Relaxed structures from a DFT study of interstitial Fe in BaTiO3 (R3m)

They can include metastable forms and reference structures, such as a clean host or a free molecule. Learned potentials proposed many of the starting structures, and made any amorphous part.

A periodic cell (Ba26FeO78Ti26, charge +2, atomic moments summing to 2 μB), relaxed in r2SCAN:
131
Lattice="-2.8399 11.4772 -4.6628 -8.5196 -1.6396 -9.3255 -5.6797 6.5584 9.3255" pbc="T T T"
O -9.874 4.16 -11.557
O -9.993 9.054 -11.501
Ti -11.408 9.86 -10.577
O -8.493 3.292 -9.24
O -9.999 5.781 -9.186
O -11.467 8.178 -9.192
O -12.821 10.685 -9.232
O -7.168 10.696 -9.191
O -9.967 10.776 -9.194
O -14.21 13.091 -9.228
Ba -8.927 8.434 -8.993
Ti -8.499 1.602 -8.221
Ti -11.414 6.511 -8.198
Ti -8.517 11.556 -8.215
Ba -8.53 4.938 -6.974
Ba -5.704 9.832 -6.971
O -8.532 0.008 -6.913
O -9.965 2.489 -6.899
O -7.067 2.482 -6.897
O -11.382 4.892 -6.884
O -5.68 4.919 -6.92
O -7.145 7.399 -6.865
Ba -11.403 9.852 -6.943
O -12.755 12.315 -6.908
O -9.947 12.342 -6.904
O -9.948 7.392 -6.816
O -8.546 9.831 -6.814
Ti -11.346 13.126 -5.956
Ti -11.345 3.268 -5.899
Ti -5.678 3.253 -5.898
Ti -8.511 8.179 -5.828
Ba -8.528 1.655 -4.667
Ba -8.463 11.451 -4.675
O -5.671 1.67 -4.569
O -9.92 4.116 -4.562
O -7.119 4.123 -4.569
O -4.222 4.129 -4.572
Ba -11.363 6.525 -4.641
Ba -5.671 6.554 -4.633
O -4.261 9.015 -4.555
O -11.333 11.366 -4.624
O -5.667 11.441 -4.566
Ba -14.171 11.458 -4.641
Ba -17.024 16.378 -4.647
O -8.512 6.531 -4.533
O -12.749 8.986 -4.545
O -9.946 8.979 -4.518
O -7.063 9.019 -4.533
O -15.56 13.921 -4.515
O -12.764 13.934 -4.546
Ti -8.507 4.909 -3.571
Ti -2.841 4.918 -3.583
Ti -11.34 9.748 -3.576
Ti -5.647 9.827 -3.571
Ti -14.16 14.734 -3.57
Ba -10.978 12.898 -2.627
Ba -11.354 3.273 -2.32
Ba -5.661 3.305 -2.321
Ba -14.191 8.167 -2.321
Ba -8.491 8.17 -2.3
Ba -2.814 8.203 -2.285
Ba -5.665 13.12 -2.332
O -4.236 0.859 -2.23
O -8.523 3.259 -2.245
O -2.812 3.259 -2.234
O -12.751 5.727 -2.206
O -9.96 5.74 -2.204
O -7.06 5.74 -2.215
O -4.256 5.75 -2.226
O -11.36 8.155 -2.218
O -5.649 8.163 -2.218
O -9.839 10.611 -2.218
O -7.067 10.64 -2.212
O -12.772 10.671 -2.222
O -4.244 10.684 -2.242
O -8.428 13.055 -2.23
O -14.069 13.171 -2.104
O -12.764 15.447 -2.103
Ti -2.818 1.646 -1.248
Ti -11.334 6.545 -1.228
Ti -5.651 6.555 -1.242
Ti -14.164 11.374 -1.194
Ti -8.419 11.42 -1.226
Fe -12.705 13.899 -0.994
O -6.993 2.496 0.035
Ba -8.483 4.904 0.019
Ba -2.808 4.924 0.004
Ba -11.322 9.818 0.009
Ba -5.665 9.819 0.032
Ba -8.493 14.732 0.005
O -4.225 2.486 0.094
O -1.367 2.485 0.091
O -5.639 4.901 0.109
O -12.794 7.392 0.116
O -9.915 7.387 0.114
O -7.127 7.381 0.12
O -4.261 7.366 0.118
O -8.5 9.809 0.116
O -9.977 12.32 0.11
O -7.077 12.291 0.117
O -12.785 12.361 0.089
O -11.418 14.736 0.094
O -11.32 4.877 0.158
Ti -5.587 3.304 1.067
Ti -8.508 8.185 1.094
Ti -5.672 13.117 1.09
Ti -11.272 13.057 1.192
O -7.123 4.095 2.444
O -4.234 4.109 2.426
Ba -11.354 6.534 2.372
O -8.546 6.49 2.442
Ba -5.675 6.551 2.356
O -9.966 9.036 2.439
Ba -8.487 11.457 2.359
O -9.93 13.938 2.415
O -7.123 13.946 2.447
O -7.089 9.01 2.453
O -4.309 9.003 2.463
O -5.674 11.441 2.451
O -8.517 16.351 2.454
Ti -5.69 9.822 3.433
Ti -8.505 14.744 3.439
Ti -8.427 4.94 3.474
Ba -8.512 8.2 4.682
O -7.103 5.711 4.764
O -4.3 5.734 4.78
O -5.693 8.137 4.789
O -7.109 10.669 4.777
O -8.509 13.095 4.762
Ti -5.661 6.548 5.782
O -7.118 7.372 7.098

A periodic cell (Ba26FeO78Ti26, charge +4, atomic moments summing to 3.8 μB), relaxed in r2SCAN:
131
Lattice="-2.8399 11.4772 -4.6628 -8.5196 -1.6396 -9.3255 -5.6797 6.5584 9.3255" pbc="T T T"
O -9.903 4.14 -11.543
O -9.982 9.045 -11.535
Ti -11.287 9.908 -10.509
Ba -8.523 -1.575 -9.304
Ba -8.523 8.246 -9.291
O -8.515 3.281 -9.214
O -9.953 5.776 -9.226
O -11.365 8.193 -9.211
O -12.826 10.682 -9.227
O -9.964 10.687 -9.234
O -14.218 13.108 -9.2
Ti -8.52 1.693 -8.234
Ti -11.373 6.59 -8.229
Ti -8.57 11.563 -8.227
Ba -5.685 10.276 -7.251
Ba -11.398 9.886 -6.973
O -8.537 -0.028 -6.88
O -9.966 2.512 -6.881
O -7.094 2.478 -6.902
O -11.359 4.931 -6.876
Ba -8.527 4.941 -6.948
O -12.79 7.434 -6.878
O -9.876 7.411 -6.893
O -8.502 9.825 -6.88
O -12.771 12.333 -6.87
O -9.972 12.324 -6.899
O -5.688 4.904 -6.847
O -6.955 7.474 -6.755
Ti -11.367 3.325 -5.899
Ti -5.702 3.251 -5.921
Ti -11.383 13.145 -5.899
Ti -8.691 8.304 -5.811
Fe -5.687 8.232 -5.709
O -6.966 8.943 -4.662
O -4.414 8.945 -4.655
O -4.338 -0.74 -4.598
O -5.724 1.634 -4.572
Ba -8.559 1.675 -4.648
Ba -11.369 6.598 -4.64
O -9.888 9.05 -4.563
Ba -14.195 11.506 -4.638
Ba -8.525 11.542 -4.638
O -15.676 13.958 -4.562
O -9.952 4.135 -4.543
O -7.172 4.063 -4.517
O -4.204 4.065 -4.507
O -8.506 6.529 -4.536
O -12.719 9.078 -4.537
O -5.687 11.436 -4.545
O -11.346 11.473 -4.539
O -12.837 13.963 -4.541
O -9.914 13.972 -4.542
Ba -5.69 6.111 -4.314
Ti -8.599 4.928 -3.539
Ti -2.783 4.929 -3.538
Ti -11.433 9.926 -3.501
Ti -14.139 14.83 -3.513
Ti -5.681 10.033 -3.327
Ba -11.358 3.313 -2.31
Ba -5.699 3.267 -2.256
Ba -14.184 8.234 -2.3
Ba -8.52 8.206 -2.291
Ba -2.855 8.212 -2.289
O -4.269 10.649 -2.275
O -7.107 10.658 -2.27
Ba -11.364 13.161 -2.324
Ba -5.682 13.203 -2.289
O -4.257 0.923 -2.238
O -8.552 3.265 -2.202
O -2.822 3.321 -2.191
O -12.77 5.775 -2.231
O -9.975 5.762 -2.221
O -7.086 5.757 -2.154
O -11.349 8.191 -2.223
O -5.689 8.181 -2.22
O -12.768 10.7 -2.227
O -9.899 10.704 -2.199
O -14.207 13.107 -2.209
O -8.518 13.102 -2.194
O -12.79 15.598 -2.242
O -4.288 5.764 -2.148
Ti -2.829 1.765 -1.197
Ti -11.362 6.607 -1.235
Ti -5.69 6.601 -1.162
Ti -14.242 11.529 -1.216
Ti -8.57 11.546 -1.184
Ba -8.518 4.944 0.011
Ba -2.846 4.968 0.048
Ba -11.367 9.852 0.021
Ba -8.516 14.823 0.033
O -4.277 2.505 0.122
O -1.417 2.503 0.117
O -11.381 4.893 0.118
O -12.814 7.412 0.101
O -9.922 7.412 0.091
O -7.119 7.425 0.126
O -4.242 7.428 0.127
O -8.522 9.836 0.114
Ba -5.685 9.87 0.06
O -9.938 12.345 0.131
O -7.091 12.319 0.106
O -12.765 12.357 0.148
O -11.365 14.758 0.146
O -5.687 4.923 0.155
Ti -5.684 3.327 1.11
Ti -8.53 8.235 1.083
Ti -11.37 13.124 1.06
Ti -5.686 13.128 1.08
Ba -11.361 6.588 2.33
O -7.144 4.129 2.446
O -8.533 6.548 2.419
Ba -5.678 6.599 2.367
O -9.976 9.039 2.43
O -7.078 9.072 2.449
Ba -8.527 11.495 2.384
O -7.182 13.961 2.435
O -4.253 4.145 2.464
O -5.688 11.486 2.454
O -8.559 16.382 2.455
O -10.092 14.032 2.58
Ti -8.503 4.977 3.395
Ti -5.681 9.868 3.42
Ti -8.364 14.852 3.515
Ba -8.52 8.277 4.649
O -7.07 5.826 4.718
O -4.283 5.798 4.781
O -5.659 8.226 4.772
O -7.098 10.701 4.792
O -8.55 13.093 4.795
Ti -5.621 6.649 5.757
O -7.124 7.483 7.104

A periodic cell (Ba26FeO78Ti26), relaxed in r2SCAN:
131
Lattice="-2.8399 11.4772 -4.6628 -8.5196 -1.6396 -9.3255 -5.6797 6.5584 9.3255" pbc="T T T"
Ba -11.357 9.838 -13.978
O -9.884 4.101 -11.516
O -9.954 9.032 -11.549
Ti -11.344 9.842 -10.57
Ba -8.52 8.188 -9.292
O -9.998 5.78 -9.185
O -11.383 8.196 -9.238
O -12.809 10.691 -9.232
O -9.92 10.673 -9.231
O -7.127 10.672 -9.228
O -14.224 13.096 -9.219
O -8.424 3.334 -9.137
Ti -8.47 1.636 -8.207
Ti -11.41 6.594 -8.248
Ti -8.522 11.489 -8.247
Fe -6.993 4.052 -7.94
Ba -5.683 9.836 -6.988
Ba -11.368 9.86 -7.001
O -8.51 -0.014 -6.909
O -7.118 2.432 -6.904
O -9.997 2.5 -6.873
O -11.47 4.891 -6.865
O -5.651 4.959 -6.896
O -7.159 7.408 -6.876
O -9.968 7.491 -6.873
O -8.51 9.857 -6.897
O -12.763 12.323 -6.897
O -9.963 12.325 -6.904
Ba -8.877 5.126 -6.716
Ti -11.416 3.249 -5.878
Ti -5.692 3.287 -5.904
Ti -8.525 8.27 -5.888
Ti -11.356 13.114 -5.898
Ba -8.505 11.505 -4.662
O -5.686 1.618 -4.584
Ba -8.535 1.661 -4.649
O -7.143 4.125 -4.567
O -4.233 4.123 -4.573
Ba -11.398 6.574 -4.627
Ba -5.703 6.568 -4.64
O -12.756 9.044 -4.586
O -4.282 9.029 -4.561
O -9.952 9.063 -4.583
O -7.079 9.058 -4.563
Ba -14.205 11.479 -4.649
O -11.365 11.464 -4.586
O -5.661 11.466 -4.571
O -9.91 13.946 -4.556
O -9.955 4.116 -4.5
O -8.548 6.559 -4.497
O -15.589 13.943 -4.541
O -12.799 13.948 -4.55
Ti -2.851 4.912 -3.571
Ti -11.354 9.85 -3.612
Ti -5.668 9.857 -3.571
Ti -14.189 14.75 -3.558
Ti -8.527 4.912 -3.51
Ba -11.372 3.262 -2.309
Ba -5.675 3.286 -2.328
O -11.341 8.107 -2.311
Ba -14.183 8.197 -2.318
Ba -8.487 8.188 -2.334
Ba -2.83 8.193 -2.319
O -9.848 10.7 -2.312
Ba -11.343 13.109 -2.312
Ba -5.651 13.133 -2.338
O -4.224 0.855 -2.242
O -8.512 3.259 -2.218
O -2.833 3.267 -2.237
O -12.756 5.721 -2.23
O -9.954 5.713 -2.206
O -7.074 5.746 -2.217
O -4.272 5.752 -2.225
O -5.679 8.172 -2.237
O -12.771 10.662 -2.236
O -7.079 10.694 -2.246
O -4.223 10.68 -2.242
O -14.166 13.086 -2.189
O -8.49 13.108 -2.239
O -12.764 15.589 -2.228
Ti -8.469 11.513 -1.257
Ti -2.831 1.655 -1.246
Ti -11.362 6.502 -1.241
Ti -5.675 6.565 -1.229
Ti -14.165 11.46 -1.221
Ba -11.046 9.662 -0.258
Ba -8.506 4.912 0.028
Ba -2.822 4.933 0.029
Ba -5.682 9.846 -0.005
Ba -8.542 14.748 0.021
O -4.267 2.482 0.095
O -1.366 2.519 0.087
O -11.361 4.887 0.102
O -5.661 4.892 0.105
O -9.858 7.342 0.089
O -12.772 7.394 0.073
O -7.086 7.372 0.111
O -4.254 7.408 0.088
O -8.441 9.789 0.081
O -9.952 12.294 0.074
O -7.077 12.316 0.089
O -11.385 14.699 0.094
O -12.778 12.199 0.188
Ti -5.666 3.283 1.09
Ti -8.484 8.177 1.122
Ti -11.341 13.079 1.13
Ti -5.682 13.117 1.093
Ba -11.335 6.564 2.332
Ba -8.517 11.461 2.328
O -7.129 4.104 2.438
O -4.267 4.09 2.441
O -8.509 6.524 2.441
Ba -5.688 6.552 2.351
O -9.947 9.028 2.396
O -7.075 9.025 2.44
O -4.301 9.047 2.423
O -5.692 11.46 2.424
O -9.922 13.946 2.43
O -7.132 13.944 2.438
O -8.531 16.363 2.448
Ti -8.526 4.899 3.436
Ti -5.684 9.847 3.424
Ti -8.527 14.746 3.434
Ba -8.526 8.2 4.667
O -7.092 5.742 4.776
O -4.313 5.731 4.781
O -5.682 8.171 4.772
O -7.119 10.676 4.767
O -8.516 13.096 4.776
Ti -5.696 6.55 5.763
O -7.115 7.398 7.095

A periodic cell (Ba26FeO78Ti26, charge +1, atomic moments summing to 1 μB), relaxed in r2SCAN with forces of up to 0.12 eV/Å left:
131
Lattice="-2.8399 11.4772 -4.6628 -8.5196 -1.6396 -9.3255 -5.6797 6.5584 9.3255" pbc="T T T"
Ba -11.359 9.817 -13.959
O -9.952 4.082 -11.559
O -10.002 9.031 -11.535
Ti -11.359 9.896 -10.556
Ba -8.533 8.197 -9.306
O -8.523 3.257 -9.244
O -9.984 5.757 -9.228
O -11.382 8.181 -9.172
O -12.79 10.688 -9.239
O -9.914 10.684 -9.228
O -7.116 10.657 -9.225
O -14.201 13.093 -9.242
Ti -8.521 1.631 -8.247
Ti -11.354 6.542 -8.18
Ti -8.498 11.481 -8.243
Ba -8.511 4.912 -6.985
Ba -11.311 9.814 -7.005
Ba -5.662 9.821 -6.983
O -12.69 12.317 -6.951
O -8.514 0.004 -6.901
O -9.962 2.474 -6.902
O -7.064 2.48 -6.902
O -11.351 4.888 -6.882
O -5.669 4.892 -6.898
O -12.786 7.347 -6.866
O -9.908 7.374 -6.88
O -7.106 7.378 -6.889
O -8.51 9.796 -6.897
O -9.917 12.318 -6.904
Ti -11.353 3.265 -5.908
Ti -5.676 3.279 -5.915
Ti -8.495 8.185 -5.903
Ti -11.291 13.132 -5.926
Ba -13.893 11.3 -4.919
Ba -8.505 1.651 -4.661
Ba -8.511 11.473 -4.663
O -5.659 1.614 -4.57
O -9.907 4.098 -4.557
O -7.105 4.108 -4.563
O -4.202 4.147 -4.567
Ba -11.34 6.536 -4.635
O -8.5 6.521 -4.557
Ba -5.659 6.553 -4.633
O -12.7 8.988 -4.566
O -9.924 9.002 -4.551
O -7.089 9.032 -4.574
O -11.295 11.422 -4.574
O -5.697 11.47 -4.577
O -12.804 13.923 -4.57
O -9.917 13.946 -4.572
O -4.31 9.044 -4.523
O -15.615 13.85 -4.489
Ti -8.506 4.911 -3.581
Ti -11.292 9.79 -3.559
Ti -5.724 9.843 -3.579
Ti -2.793 4.87 -3.543
Ti -14.157 14.727 -3.534
Fe -15.52 12.251 -3.314
Ba -11.338 3.262 -2.315
Ba -5.65 3.278 -2.335
O -2.83 3.263 -2.25
Ba -14.169 8.181 -2.327
Ba -8.517 8.176 -2.306
Ba -11.346 13.092 -2.331
Ba -5.683 13.118 -2.339
O -4.22 0.831 -2.242
O -8.492 3.255 -2.233
O -12.758 5.742 -2.228
O -9.967 5.737 -2.223
O -7.096 5.731 -2.222
O -4.313 5.784 -2.202
O -11.348 8.164 -2.225
O -5.76 8.188 -2.209
O -12.814 10.675 -2.245
O -9.92 10.654 -2.223
O -7.145 10.678 -2.238
O -4.278 10.735 -2.203
O -14.184 13.14 -2.224
O -8.53 13.094 -2.239
O -12.766 15.577 -2.237
Ba -3.184 8.387 -2.068
Ti -2.822 1.613 -1.239
Ti -11.36 6.527 -1.233
Ti -5.732 6.508 -1.205
Ti -14.169 11.453 -1.208
Ti -8.522 11.473 -1.242
Ba -8.537 4.904 0.018
Ba -2.852 4.923 0.013
Ba -11.351 9.821 0.011
Ba -5.718 9.843 0.039
Ba -8.523 14.748 0.014
O -4.293 2.484 0.095
O -1.398 2.471 0.092
O -11.383 4.857 0.097
O -5.704 4.896 0.096
O -12.807 7.388 0.099
O -9.929 7.374 0.112
O -7.147 7.369 0.118
O -8.519 9.804 0.109
O -12.755 12.303 0.094
O -9.959 12.304 0.105
O -7.074 12.311 0.084
O -11.355 14.721 0.109
O -4.263 7.393 0.154
Ti -5.668 13.119 1.043
Ti -5.678 3.259 1.096
Ti -8.539 8.179 1.097
Ti -11.357 13.103 1.091
Ba -11.361 6.546 2.337
Ba -5.689 6.528 2.346
Ba -8.502 11.463 2.348
O -7.133 4.099 2.435
O -4.242 4.112 2.428
O -8.527 6.516 2.445
O -9.951 9.026 2.436
O -7.068 9.001 2.438
O -5.648 11.389 2.376
O -7.088 13.929 2.437
O -9.885 13.927 2.466
O -8.49 16.357 2.467
Ti -8.52 4.902 3.43
Ti -5.665 9.762 3.418
Ti -8.487 14.733 3.427
Ba -8.514 8.179 4.67
O -7.067 5.737 4.779
O -4.279 5.74 4.774
O -5.679 8.16 4.763
O -7.09 10.674 4.754
O -8.433 13.156 4.843
Ti -5.664 6.539 5.76
O -7.116 7.386 7.1

A periodic cell (Ba26FeO78Ti26, charge +3, atomic moments summing to 2.9 μB), relaxed in r2SCAN with forces of up to 0.11 eV/Å left:
131
Lattice="-2.8399 11.4772 -4.6628 -8.5196 -1.6396 -9.3255 -5.6797 6.5584 9.3255" pbc="T T T"
O -9.97 9.035 -11.545
O -9.941 3.946 -11.438
Ti -11.354 9.761 -10.531
O -8.657 3.21 -9.31
Ba -8.501 8.199 -9.299
O -10.006 5.772 -9.189
O -11.347 8.232 -9.237
O -12.792 10.681 -9.23
O -9.901 10.688 -9.238
O -7.107 10.665 -9.209
O -14.184 13.087 -9.191
Ti -11.348 6.619 -8.2
Ti -8.519 11.473 -8.246
Ti -8.377 1.55 -8.041
Ba -8.538 4.91 -6.964
Ba -5.669 9.799 -6.981
Ba -11.338 9.858 -6.977
O -8.539 0.014 -6.946
O -9.981 2.481 -6.859
O -7.116 2.466 -6.937
O -5.679 4.859 -6.865
O -12.785 7.421 -6.903
O -9.917 7.414 -6.894
O -7.121 7.366 -6.888
O -8.49 9.813 -6.894
O -12.738 12.293 -6.873
O -9.932 12.305 -6.885
O -11.376 4.921 -6.807
Ti -5.624 3.281 -5.857
Ti -8.502 8.2 -5.912
Ti -11.327 13.108 -5.902
Ti -11.341 3.254 -5.811
Ba -11.299 6.531 -4.668
Ba -8.487 11.472 -4.653
Ba -8.505 1.635 -4.614
O -5.673 1.615 -4.567
O -7.103 4.093 -4.552
O -8.506 6.518 -4.563
Ba -5.673 6.54 -4.646
O -12.675 9.048 -4.621
O -9.906 9.04 -4.565
O -7.04 9.049 -4.567
Ba -14.158 11.456 -4.641
O -5.637 11.52 -4.577
O -15.601 13.935 -4.551
Ba -16.994 16.374 -4.648
O -9.903 4.098 -4.529
O -4.22 4.072 -4.534
O -4.274 9.031 -4.544
O -11.316 11.454 -4.55
O -12.804 13.93 -4.536
O -9.931 13.924 -4.542
Ti -8.49 4.904 -3.568
Ti -2.811 4.901 -3.597
Ti -11.266 9.862 -3.59
Ti -14.176 14.74 -3.569
Ti -5.655 9.753 -3.531
Ba -13.799 7.967 -2.611
Ba -11.325 3.251 -2.293
Ba -5.654 3.277 -2.279
Ba -8.509 8.194 -2.326
O -5.685 8.214 -2.256
Ba -2.827 8.161 -2.285
Ba -11.338 13.11 -2.301
Ba -5.684 13.136 -2.305
O -4.195 0.88 -2.235
O -8.484 3.24 -2.212
O -12.675 5.686 -2.205
O -9.903 5.716 -2.203
O -7.075 5.768 -2.24
O -4.309 5.77 -2.18
O -11.264 8.128 -2.215
O -12.802 10.653 -2.219
O -9.91 10.663 -2.233
O -7.119 10.688 -2.235
O -4.22 10.68 -2.23
O -14.227 13.042 -2.223
O -8.534 13.089 -2.221
O -12.763 15.561 -2.205
O -2.706 3.35 -2.11
Ti -2.814 1.479 -1.17
Ti -11.253 6.498 -1.215
Ti -5.722 6.552 -1.24
Ti -14.056 11.534 -1.165
Ti -8.496 11.457 -1.238
Fe -1.401 4.087 -1.059
O -1.42 2.611 0.014
Ba -8.5 4.895 0.035
Ba -11.327 9.804 0.012
Ba -5.684 9.845 0.005
Ba -8.509 14.724 0.022
O -4.309 2.504 0.139
O -11.337 4.878 0.127
O -5.781 4.906 0.13
O -12.815 7.397 0.125
O -9.91 7.367 0.127
O -7.132 7.405 0.094
O -4.277 7.496 0.134
O -8.528 9.808 0.099
O -12.802 12.235 0.099
O -9.984 12.287 0.123
O -7.073 12.311 0.099
O -11.372 14.68 0.13
Ba -3.253 5.157 0.378
Ti -5.726 3.22 1.133
Ti -8.498 8.192 1.09
Ti -11.298 13.123 1.149
Ti -5.655 13.1 1.092
Ba -8.5 11.465 2.331
Ba -11.311 6.525 2.367
Ba -5.719 6.572 2.392
O -7.072 9.032 2.422
O -5.68 11.452 2.422
O -9.925 13.91 2.446
O -8.521 16.343 2.45
O -7.141 4.082 2.464
O -4.263 4.111 2.524
O -8.508 6.517 2.455
O -9.971 9.024 2.451
O -7.125 13.933 2.461
Ti -8.519 4.903 3.434
Ti -5.657 9.844 3.376
Ti -8.476 14.752 3.438
O -5.651 8.083 4.709
Ba -8.484 8.17 4.688
O -7.065 5.701 4.783
O -4.262 5.699 4.816
O -7.098 10.652 4.779
O -8.489 13.066 4.814
Ti -5.657 6.473 5.754
O -7.095 7.391 7.104

A periodic cell (Ba26FeO78Ti26, charge -2), relaxed in r2SCAN:
131
Lattice="-2.8399 11.4772 -4.6628 -8.5196 -1.6396 -9.3255 -5.6797 6.5584 9.3255" pbc="T T T"
Ba -11.294 9.856 -13.885
O -9.937 4.124 -11.489
O -9.895 9.055 -11.465
Ti -11.226 9.897 -10.359
O -8.525 3.282 -9.164
Ba -8.494 8.187 -9.238
O -7.126 10.683 -9.162
O -14.196 13.097 -9.163
O -9.962 5.757 -9.148
O -11.342 8.186 -9.126
O -12.78 10.683 -9.115
O -9.913 10.696 -9.127
Ti -8.49 1.617 -8.087
Ti -11.332 6.549 -8.113
Ti -8.475 11.513 -8.094
Ba -5.649 9.836 -7.09
Ba -8.509 4.902 -6.893
O -7.125 7.376 -6.856
Ba -11.356 9.845 -6.853
O -8.472 0.05 -6.813
O -9.952 2.467 -6.816
O -7.081 2.499 -6.831
O -11.346 4.895 -6.813
O -5.681 4.92 -6.832
O -12.792 7.39 -6.763
O -9.943 7.368 -6.835
O -8.532 9.809 -6.848
O -12.761 12.314 -6.815
O -9.948 12.307 -6.808
Ti -11.331 3.272 -5.777
Ti -5.66 3.262 -5.775
Ti -8.522 8.182 -5.85
Ti -11.361 13.118 -5.776
Ba -5.667 6.501 -4.561
O -7.232 8.94 -4.598
O -4.167 8.965 -4.644
Ba -8.563 11.503 -4.559
O -5.705 11.589 -4.642
O -5.689 1.638 -4.503
Ba -8.512 1.657 -4.54
O -9.923 4.099 -4.485
O -7.115 4.11 -4.485
O -4.243 4.124 -4.5
O -8.527 6.51 -4.498
Ba -11.338 6.554 -4.545
O -12.801 9.02 -4.477
O -9.994 9.023 -4.496
Ba -14.187 11.476 -4.54
O -11.366 11.457 -4.491
O -12.782 13.946 -4.488
O -9.92 13.947 -4.49
O -15.585 13.954 -4.502
Ti -5.696 9.831 -4.077
Ti -8.492 4.92 -3.452
Ti -2.83 4.927 -3.421
Ti -11.296 9.845 -3.408
Ti -14.183 14.746 -3.442
O -4.254 0.852 -2.207
O -8.522 3.247 -2.154
Ba -11.338 3.278 -2.225
Ba -5.673 3.275 -2.222
O -2.836 3.291 -2.189
O -7.1 5.695 -2.157
O -4.26 5.734 -2.167
O -12.762 5.754 -2.167
O -9.953 5.753 -2.151
Ba -14.174 8.206 -2.195
O -11.356 8.182 -2.156
Ba -8.503 8.191 -2.213
Ba -2.808 8.179 -2.225
Fe -5.571 9.885 -2.157
O -12.818 10.67 -2.153
O -9.986 10.665 -2.174
O -14.212 13.113 -2.168
Ba -11.364 13.114 -2.219
O -8.528 13.125 -2.176
Ba -5.663 13.132 -2.22
O -12.744 15.588 -2.177
O -7.245 10.659 -2.062
O -4.056 10.805 -2.109
O -5.752 8.062 -2.017
Ti -2.799 1.673 -1.159
Ti -5.674 6.478 -1.057
Ti -11.318 6.554 -1.108
Ti -14.168 11.453 -1.101
Ti -8.532 11.48 -1.032
Ba -8.511 4.907 0.108
Ba -2.823 4.918 0.12
Ba -11.358 9.827 0.121
O -11.358 14.739 0.142
Ba -8.496 14.749 0.096
O -4.277 2.488 0.163
O -1.397 2.483 0.157
O -11.356 4.908 0.166
O -5.675 4.906 0.194
O -12.794 7.394 0.18
O -9.934 7.389 0.166
O -7.136 7.368 0.228
O -4.235 7.383 0.21
O -8.54 9.819 0.206
O -12.768 12.305 0.158
O -9.969 12.299 0.177
O -7.088 12.302 0.189
Ba -5.677 9.822 0.47
Ti -5.659 3.232 1.234
Ti -8.493 8.181 1.239
Ti -11.339 13.09 1.227
Ti -5.654 13.111 1.233
Ba -11.323 6.567 2.434
O -7.11 4.12 2.499
O -4.231 4.109 2.508
O -8.534 6.541 2.504
Ba -5.661 6.552 2.471
O -9.973 9.031 2.523
O -7.113 9.018 2.534
Ba -8.505 11.465 2.474
O -5.678 11.483 2.538
O -9.91 13.932 2.451
O -7.086 13.95 2.481
O -8.499 16.396 2.451
Ti -8.492 4.904 3.511
Ti -8.478 14.722 3.516
Ti -5.632 9.835 3.693
O -7.071 5.763 4.806
O -4.264 5.763 4.832
Ba -8.494 8.21 4.757
O -5.667 8.202 4.843
O -8.506 13.101 4.799
O -7.106 10.664 4.851
Ti -5.631 6.536 5.899
O -7.105 7.416 7.138

A periodic cell (Ba12FeO36Ti12, charge +3, atomic moments summing to 2.9 μB), relaxed in r2SCAN with forces of up to 0.11 eV/Å left:
61
Lattice="-5.6797 6.5584 -4.6628 2.8399 8.198 4.6628 5.6797 6.5584 -4.6628" pbc="T T T"
Ba -0.008 9.843 -6.983
O -1.341 12.221 -6.958
O 0.114 14.737 -6.964
O -2.832 9.791 -6.949
O 2.83 9.829 -6.854
O 1.445 12.317 -6.885
Ti 0.126 13.068 -5.872
Ba 2.897 11.433 -4.652
Ba -2.786 11.478 -4.694
Ba 0 16.353 -4.687
O -2.842 6.584 -4.597
O -1.378 9.013 -4.599
O 4.374 9.045 -4.642
O -4.235 9.056 -4.626
O 0.049 11.454 -4.572
O 1.406 13.913 -4.585
O 4.181 13.989 -4.558
O 2.719 16.405 -4.616
O 1.42 9.019 -4.547
Ti 0.038 9.821 -3.626
Ti 5.794 9.782 -3.589
Ti 2.803 14.682 -3.552
Ba 3.247 7.971 -2.616
Ba 5.689 13.151 -2.367
O 1.408 5.741 -2.287
O -1.38 5.793 -2.27
Ba -2.779 8.201 -2.312
O 4.226 10.677 -2.276
O 7.099 10.69 -2.314
Ba 0.015 13.059 -2.292
O 2.796 13.076 -2.277
O 1.37 15.568 -2.251
O 0.11 8.279 -2.167
O 1.399 10.52 -2.161
O -1.489 10.7 -2.236
O 4.234 15.585 -2.204
Ti -2.9 11.408 -1.252
Ti 5.708 16.38 -1.253
Ti 0.04 6.393 -1.225
Ti 2.986 11.528 -1.209
Ti 0.075 16.401 -1.233
Fe 1.423 9.011 -1.119
O 1.409 7.521 -0.065
O 2.699 9.772 -0.051
O 0.053 4.96 0.029
O 4.226 7.388 0.048
O 4.242 12.236 0.035
O 7.056 12.284 0.023
O 5.696 14.65 0.029
Ba -2.787 14.728 -0.034
Ba 2.88 14.743 0.007
O 1.362 12.335 0.092
O -1.445 12.41 0.09
Ba -0.418 10.08 0.311
Ti 5.76 13.055 1.085
Ti 0.029 13.184 1.07
Ti 2.981 8.11 1.229
O 2.796 6.577 2.317
O 4.241 9.01 2.332
Ba 2.829 11.437 2.3
O 1.37 9.039 2.377
